Calculated properties

Hg3AsS4Br [P63mc, hexagonal]
functional: optB88-vdW
calculated electronic band gap: 1.3 eV
expt.: optical gap 2.43 eV (taken as an indirect gap, at room temperature, from a Tauc plot of absorption, on a single crystal)

rock-salt PbSe, lattice parameters and atomic positions from r2SCAN+rVV10
functional: DFT-HSE06
calculated electronic band gap: 0.7 eV
expt.: band gap 0.26 eV (NaCl type, at L)

hexagonal YAlO3, geometry: r2SCAN
functional: DFT-HSE06
calculated electronic band gap: 5.3 eV

SrB6 [Pm-3m, cubic]
functional: revPBE+D3
calculated electronic band gap: 0.0 eV
expt.: band gap 1.15 eV (cubic hexaboride, single crystal, ARPES)

Rb2AgVS4 [Fddd, orthorhombic]
functional: DFT-HSE06
calculated electronic band gap: 2.4 eV

defect chalcopyrite HgIn2Te4
functional: HSEsol
calculated electronic band gap: 1.3 eV
expt.: band gap 0.86 eV

YCd4O(BO3)3 [Cm, monoclinic], geometry: r2SCAN
functional: QSGW with the vertex
calculated electronic band gap: 5.4 eV

α-CuN3
functional: BEEF-vdW
calculated electronic band gap: 2.2 eV
expt.: band gap 4.17 eV

anatase (TiO2)
functional: HSEsol
calculated electronic band gap: 3.7 eV
expt.: band gap 3.2 eV (anatase)

zinc-blende AlP [F-43m, cubic]
functional: PBE0
calculated electronic band gap: 3.0 eV
expt.: band gap 2.42 eV (cubic)

LiSrAl3N4 [P-1, triclinic], geometry: r2SCAN
functional: DD-RSH-CAM with spin-orbit coupling
calculated electronic band gap: 4.9 eV
expt.: band gap 4.7 eV

CrOCl [Pmmn], on the r2SCAN+U+rVV10 structure
functional: r2SCANh
calculated electronic band gap: 2.8 eV
expt.: band gap 2.8 eV

ICl [P21/c]
functional: HSEsol
calculated electronic band gap: 2.9 eV

Na2SO4-V
functional: DFT-r2SCAN
calculated electronic band gap: 5.9 eV

CsLu7S11 [Cmce, orthorhombic], lattice parameters and atomic positions from r2SCAN+rVV10
functional: PBEsol-1/2
calculated electronic band gap: 3.1 eV

BaTm2ZnO5 [Pnma, orthorhombic]
functional: DFT-r2SCAN
remark: 4f levels left out
calculated electronic band gap: 3.7 eV

Na2O [Fm-3m, cubic]
functional: revTPSS
calculated electronic band gap: 2.0 eV

Bi4O3(BO3)2 [P21/c, monoclinic]
functional: DFT-r2SCAN
calculated electronic band gap: 3.3 eV
expt.: band gap 3.02 eV

CaZn2N2 [P-3m1], on the r2SCAN structure
functional: HISS
calculated electronic band gap: 2.6 eV
expt.: band gap 1.9 eV (crystalline CaZn2N2, powder, 300 K, optical absorption)

Ba5Ta4O15 [P-3m1]
functional: B3LYP
calculated electronic band gap: 5.0 eV
expt.: optical gap 3.97 eV (hexagonal layered perovskite, powder, 298 K, UV-vis diffuse reflectance)

Na2In2GeS6 [Cc, monoclinic]
functional: r2SCAN+D3
calculated electronic band gap: 2.8 eV
expt.: band gap 3.17 eV (powder, 298 K, UV-vis diffuse reflectance)

calcite-type GaBO3, geometry: r2SCAN
functional: r2SCANh
calculated electronic band gap: 6.0 eV

MnPS3 [C2/m]
functional: DFT-r2SCAN
calculated electronic band gap: 2.0 eV
expt.: band gap 3.0 eV

perovskite KCuF3 [I4/mcm, tetragonal]
functional: vdW-DF3-opt2
calculated electronic band gap: 0.1 eV